Calculated properties

Y$_{2}$C$_{3}$N$_{6}$ in R$\bar{3}$c, #167, +3.6% biaxial strain parallel to (0001) by r2SCAN -> computed smallest direct gap 4.436 eV
Pb$_{3}$VN$_{3}$ in Cmcm, #63 by PET-OMat-S (machine-learned potential) -> volume 19.5 Å³/atom
FeSO$_{4}$ (iron(II) sulphate) in C2/c, #15, with the lattice vectors of CuSO$_{4}$ by HSE06 -> onset of strong absorption (10 per μm) 4.043 eV, reflectance at 589 nm 8.260 %, refractive index at 589 nm 1.807, extinction coefficient at 589 nm 0.000, refractive index at 193 nm 1.685, extinction coefficient at 193 nm 0.004
PuAl in P4/mmm, #123 by OFR2 -> net moment 2.62 μB/atom
VMo$_{2}$Si$_{2}$C$_{5}$ in P3m1, #156 by r2SCAN -> reflectance at 589 nm 40.93 %, refractive index at 589 nm 2.328, extinction coefficient at 589 nm 2.165, refractive index at 193 nm 1.865, extinction coefficient at 193 nm 1.875
Y$_{2}$Ga$_{3}$ in Cmcm, #63 by HSE06 -> density of states within about 0.2 eV of the Fermi level 0.387 states/eV per atom
Sr$_{2}$TiPtO$_{6}$ in Fm$\bar{3}$m, #225 by optB88-vdW -> onset of strong absorption (10 per μm) 2.513 eV, reflectance at 589 nm 26.47 %, refractive index at 589 nm 3.115, extinction coefficient at 589 nm 0.117, refractive index at 193 nm 1.646, extinction coefficient at 193 nm 1.204
CoNb$_{6}$ in I4/mmm, #139 by PET-MAD-S 1.6 (machine-learned potential) -> volume 16.9 Å³/atom
Föppl-structure dilithium peroxide by HSE06@PBE -> computed band gap 4.42 eV; vs experimental value: optical gap 3.0 eV (powder, 295 K, UV/Vis diffuse reflectance)
WMn2AlB4 in Pmmm, on the lattice of CrMn2AlB4 by rSCAN -> density of states within about 0.2 eV of the Fermi level 0.296 states/eV per atom, spin polarisation near the Fermi level 7.50 %, largest spin moment on one atom 1.605 μB
Cd$_{3}$Hg$_{3}$S$_{2}$Te$_{4}$ in P3m1, #156 by SCAN+rVV10 -> volume 31.1 Å³/atom
SrPd5Ga2 in Immm, +2.4% biaxial strain in the (100) plane by SevenNet-0 (machine-learned potential) -> volume 18.6 Å³/atom